Measurements on bulk In2O3 (corundum type, R-3c) find a band gap of 3.0 eV (approximate). Within PBE, the (0001) surface of corundum-type In2O3 in R-3c (9.8 Å film) is found to have a calculated VBM–CBM gap of 1.32 eV.

A (11-20)-oriented surface of Sn$_{3}$CGe$_{2}$ in P3m1, no. 156 (d$_{slab}$ = 6.2 Å) was studied in PBE+rVV10L, where its calculated VBM–CBM gap equals 0.00 eV.

Within HSE06, Cu$_{8}$O$_{2}$SeS in F-43m, no. 216 is found to have a calculated VBM–CBM gap of 2.47 eV.

GeSi4C in P3m1 was studied in r2SCAN, where its calculated VBM–CBM gap equals 0.00 eV.

ordered Ge$_{0.5}$Si$_{0.5}$O$_{2}$ in P2$_{1}$, no. 4 was studied in PBE0@PBE, where its calculated VBM–CBM gap equals 7.15 eV.

Rb$_{2}$Au$_{2}$I$_{3}$Cl$_{3}$ in P1, no. 1 was studied in HSE06@PBE, where its calculated VBM–CBM gap equals 0.76 eV.

Within RPBE, the (110) surface of B2 ScAl in Pm-3m (21.3 Å film) is found to have a calculated VBM–CBM gap of 0.00 eV.

InCl (indium(I) chloride) in Cmcm, no. 63 was studied in HSE06@PBE, where its calculated VBM–CBM gap equals 1.68 eV.

Bi$_{2}$SbAsSeTe$_{5}$ in Pm, no. 6 was studied in mBJ, where its calculated VBM–CBM gap equals 0.33 eV.

Experiment gives BaS2 (C2/c) a band gap of 2.72 eV (nanostructure, diffuse reflectance). Within HSE06@PBE, a (010)-oriented surface of BaS$_{2}$ (barium disulfide) in C2/c, no. 15 (d$_{slab}$ = 9.6 Å) is found to have a calculated VBM–CBM gap of 2.74 eV.

Al$_{6}$SbP$_{2}$As$_{3}$ in P31m, no. 157 was studied in PW91, where its calculated VBM–CBM gap equals 1.66 eV.

Within PBEsol, a (100)-oriented surface of ordered PdGe$_{0.5}$Si$_{0.5}$ in P2$_{1}$, no. 4 (d$_{slab}$ = 9.8 Å) is found to have a calculated VBM–CBM gap of 0.00 eV.

In$_{3}$GaP$_{2}$As$_{2}$ in Fmm2, no. 42 was studied in PBE+D4, where its calculated VBM–CBM gap equals 0.25 eV.

Within HSEsol, ZnGeAsP in I2$_{1}$2$_{1}$2$_{1}$, no. 24 is found to have a calculated VBM–CBM gap of 1.33 eV.

Within vdW-DF-cx, WMoIrCoCu4 in Amm2 is found to have a calculated VBM–CBM gap of 0.00 eV.

Measurements on BiSbSe2Te (phase not stated) find a band gap of 0.3 eV (single crystal, approximate, bulk gap of topological insulator). Within PBE+D3(BJ), BiSbSe2Te in R3m is found to have a calculated VBM–CBM gap of 0.35 eV.

A sheet of B4N3P in R-3m (1 layer) was studied in GLLB-SC, where its calculated VBM–CBM gap equals 5.58 eV.

A (010)-oriented surface of SnSi$_{2}$Ge$_{3}$ in Imm2, no. 44 (H-terminated 12.3 Å slab) was studied in HSE06@PBE, where its calculated VBM–CBM gap equals 1.16 eV.

In experiments on bulk VO2 (monoclinic), the band gap is 0.6 eV (semiconducting phase, approximate value). A (100)-oriented surface of rutile vanadium dioxide in P4$_{2}$/mnm, no. 136 (d$_{slab}$ = 11.3 Å) was studied in HSEsol, where its calculated VBM–CBM gap equals 0.00 eV.

Within HSE06@PBE, hafnium tin oxide (HfSnO$_{4}$) in Cmmm, no. 65 is found to have a calculated VBM–CBM gap of 3.91 eV.

NiPO3 in C2/m was studied in HSEsol (remark: not the ground state; doubtful: the step to a band edge, which was taken from another method's bands, may not hold here), where its calculated VBM–CBM gap equals 3.26 eV.

A (11-20)-oriented surface of ordered Sn$_{0.5}$Ge$_{0.5}$Se in R3m, no. 160 (d$_{slab}$ = 8.2 Å) was studied in HSE06@PBE, where its calculated VBM–CBM gap equals 1.35 eV.

A (11-20) thin film of ordered In$_{0.5}$Al$_{0.5}$N (thickness t ≈ 8 Å (ordered-cell indices), Y substitution at the outermost In sites) was studied in HSE06, where its calculated VBM–CBM gap equals 2.41 eV.

Li3PSe2S2 in Fmm2 was studied in GW (G₀W₀@PBEsol), where its calculated VBM–CBM gap equals 3.83 eV.